Simulation summary

| Compound | Space group | Case | Method | Remark | Result | lab value |
|---|---|---|---|---|---|---|
| trigonal GaB₂N₂P | P3m1 | - | PBEsol | - | orientationally averaged effective hole mass (harmonic average) 0.371 mₑ; isotropic shear modulus μ (Hill approximation) 123.9 GPa; Young's modulus (Voigt–Reuss–Hill average) 310.3 GPa; C11 348.5 GPa; C12 163.7 GPa | - |
| monoclinic WMo₂ReS₈ | Cm | uniaxial strain ∥ [010]: -3% | PBE+D3(BJ) | - | computed band gap 0.00 eV | - |
| tetragonal Ti₂TaWRu₄ | P4/mmm | - | r²SCAN | - | atomic volume 14.9 Å³ per atom | - |
| layered hexagonal AlN | - | initial space group P63/mmc | PET-OMat-S+D3(BJ) (machine-learned potential) | - | atomic volume 9.7 Å³ per atom | AlN (P63mc): volume 10.43 Å³/atom (diffraction) |
| BaCaTi2O6 | P4/mmm | -1.6% uniaxial strain along [110] | r²SCAN | - | average transverse strain 0.390 % | - |
| orthorhombic YAgMnO₄ | Pbcm | - | r²SCAN | - | maximum atom-resolved spin moment 2.870 μ_B | - |
| monoclinic ordered MoS₁.₅Se₀.₅ | P2₁/m | - | rev-vdW-DF2 | - | computed lowest direct bandgap 1.359 eV | - |
| tetragonal MoO₂Se | P4/mmm | - | PBE | - | density of electronic states g(E) within roughly 0.2 eV on either side of the Fermi level 0.182 states/eV per atom; mean Fermi speed 4.683 10⁵ m/s; isotropic shear modulus μ (Hill approximation) 71.66 GPa; Young's modulus (Voigt–Reuss–Hill average) 183.3 GPa; C11 456.8 GPa; C12 34.72 GPa | - |
| trigonal Ti₃Ta₃Al₂C₄ | P3̄m1 | biaxially strained by +2.4% in the (0001) plane | PBE | - | density of electronic states g(E) within roughly 0.4 eV on either side of the Fermi level 0.324 states/eV per atom; strain energy 18.49 meV/atom; half-trace of the in-plane stress tensor (compression negative) 9.025 GPa | - |
| orthorhombic Au₂Cu₂In₃Sn | Pmm2 | ε_biax = +1% in the (001) plane, all other strains zero | r²SCAN | - | density of electronic states g(E) within roughly 0.2 eV on either side of the Fermi level 0.314 states/eV per atom; strain energy 2.011 meV/atom; half-trace of the in-plane stress tensor (compression negative) 1.618 GPa | - |
| triclinic ordered Mg₀.₇₅Zn₀.₂₅Ge₀.₅Si₀.₅N₂ | P1 | - | PBE | - | atomic volume 11.5 Å³ per atom | - |
| rhombohedral HfSi₂N₄ | R3m | - | PBEsol | - | computed lowest direct bandgap 2.326 eV | - |
| tetragonal Ca₃Hf₃Cd₂C₂ | P4̄m2 | - | r²SCAN | - | formation energy from the elements -0.14 eV atom⁻¹ | - |
| Co7Ge4 | P-6m2 | +1.5% biaxial strain in the (0001) plane, other dimensions held | LDA | doubtful | strain energy 8.521 meV/atom | - |
| tetragonal ZrO₂ | P4₂/nmc | - | HSE06@PBE | - | computed band gap 6.10 eV | band gap 5.8 eV (tetragonal) |
| RuCuAl | F-43m | +1.5% biaxial strain in the (111) plane | revPBE | - | computed band gap 0.00 eV | - |